Crystal  Space group  System  experimental value  Theory  Remark  Result
tetragonal Cu4AgAl5  P4/mmm, tetragonal  -  -  AM05  -  density of states within about 0.2 eV of the Fermi energy 0.311 states/eV per atom
tetragonal CuGa3P2Se2  P-4m2, tetragonal  -  -  PET-OMAD-S (machine-learned potential)  -  bulk modulus 73 GPa
tetragonal Hf2SnAs3  P-4m2, tetragonal  -  -  SevenNet-0 (machine-learned potential)  -  ΔEf -0.6 eV per atom
tetragonal Lu3O4Br  P4/mmm, tetragonal  -  -  r2SCAN+D3(BJ)-ATM  -  cell volume per atom 16 Å3/atom
MgMn3SeSTe2  Pm  -  -  HSEsol  not the ground state  net magnetization 1.9 μB per atom
tetragonal HfTiSi  I4/mmm, tetragonal  -  -  r2SCAN  -  density of states within about 0.2 eV of the Fermi energy 0.827 states/eV per atom
hexagonal Y3CuSnS7  P6_3, hexagonal  biaxial ε∥ = +2%, (0001) plane  -  PET-MAD-S 1.6+D3(BJ) (machine-learned potential)  -  cell volume per atom 21 Å3/atom
monoclinic ordered GaTe0.75Se0.25  Pm, monoclinic  -  -  PET-OMAD-S+D3(BJ) (machine-learned potential)  -  modulus of rigidity (Hill average) 20.84 GPa; isotropic Young's modulus in the Voigt–Reuss–Hill (VRH) scheme 52.15 GPa; highest Γ-point phonon frequency of the simulation cell 290.5 1/cm; alloy formation enthalpy from the R3m parent compounds GaSe and GaTe 14.71 meV/atom; Voigt-Reuss-Hill Poisson ratio ν_VRH 0.251
orthorhombic Sr2Ag2AsPO8  Amm2, orthorhombic  -  -  WC  -  cell volume per atom 14 Å3/atom
SrPt2ZnCd  I-4m2  -  -  PBEsol+SOC  doubtful: it includes the strain energy of another functional's geometry  ΔEf -0.5 eV per atom
trigonal YAlAs2  P3m1, trigonal  -  -  rSCAN  -  cell volume per atom 28 Å3/atom
rhombohedral ordered Mg0.2Hg0.8S0.8Se0.2  R3m, rhombohedral  -  -  r2SCAN  -  lowest ω_opt(Γ) (< 0 if imaginary) 18.39 1/cm
cubic Hf3VC4  Pm-3m, cubic  -  -  PBEsol  -  ΔEf -0.8 eV per atom
orthorhombic Pd3Pt5  Amm2, orthorhombic  -  -  PBEsol  -  bulk modulus 253 GPa
α-V2O5  Pmmn  +3% biaxial strain in the (100) plane, other dimensions held  unstrained V2O5 (Pmmn): smallest direct gap = 2.3 eV (powder, diffuse reflectance)  HSE06  -  calculated direct band gap 3.787 eV
tetragonal Cs2AgTlCl5F  I4mm, tetragonal  -  -  r2SCAN+SOC  -  ΔEf -1.6 eV per atom
hexagonal MgRh5  P-62m, hexagonal  -  -  PBEsol  -  unit-cell edge length a 4.694 Å; c-axis lattice parameter 4.365 Å; volumetric mass density 10.74 g/cm³; ⟨dNN⟩ 2.677 Å
GaSiP  R3m  -  -  optB88-vdW  -  calculated direct band gap 1.342 eV
CdZnHg2STe3  Amm2  -2.4% biaxial strain in the (001) plane  -  PET-OMat-S (machine-learned potential)  -  strain energy per atom 5.003 meV/atom; mean in-plane normal stress in the tension-positive convention -1.060 GPa
GePTe3  R-3  +3% biaxial strain in the (0001) plane  -  rVV10  -  unit-cell edge length a 7.299 Å; volumetric mass density 5.088 g/cm³; ⟨dNN⟩ 2.642 Å; relative change in the (0001) interplanar spacing -3.124 %
tetragonal hydrogen  I4/mmm, tetragonal  -  H2 (solid, P63/mmc): optical gap = 10.9 eV (electronic excitation threshold at zero pressure)  HSE06+D3  -  calculated band gap 10.4 eV
rhombohedral Ti3Ga2  R-3m, rhombohedral  -  -  PET-OMat-S (machine-learned potential)  -  cell volume per atom 16 Å3/atom
tetragonal LaPdAs  I4_1md, tetragonal  -  -  r2SCAN  -  volumetric mass density 7.787 g/cm³; ⟨dNN⟩ 2.736 Å; unit-cell edge length a 4.225 Å; c-axis lattice parameter 15.31 Å; average Pd-site bond length (3 nearest neighbors) 2.496 Å
rhombohedral Nb2W5  R-3m, rhombohedral  biaxial ε∥ = +1%, (0001) plane  -  AM05  -  density of states within about 0.2 eV of the Fermi energy 0.380 states/eV per atom; strain energy per atom 4.256 meV/atom; mean in-plane normal stress in the tension-positive convention 4.417 GPa
cubic magnesium hexafluorotitanate  Fm-3m, cubic  -  -  LDA  doubtful: it includes the strain energy of another functional's geometry  ΔEf -3.7 eV per atom
hexagonal Al7Sb  P-6m2, hexagonal  -  -  PBEsol  -  ΔEf 0.1 eV per atom
triclinic Rb4H4TeS3  P1, triclinic  with the lattice vectors of K4H4TeS3  -  HSE06  -  calculated direct band gap 2.206 eV
HfMoS3Te  P3m1  -  -  rev-vdW-DF2  -  density of states within about 0.2 eV of the Fermi energy 0.338 states/eV per atom
hexagonal CsAgTe  P-6m2, hexagonal  -  -  HSE06  -  calculated band gap 1.3 eV
tetragonal CoPt8  I4/mmm, tetragonal  (001) in-plane biaxial strain of +1.5%, no out-of-plane cell relaxation  -  HSE06  doubtful  strain energy per atom 10.72 meV/atom; mean in-plane normal stress in the tension-positive convention 7.424 GPa
rhombohedral magnesium nitride  R-3c, rhombohedral  at 8 GPa  -  PBEsol  without LO-TO splitting  highest optical phonon frequency at Γ 608 1/cm
tetragonal Ta4Cr3RuN4  I4mm, tetragonal  -  -  PBEsol  -  calculated band gap 0.0 eV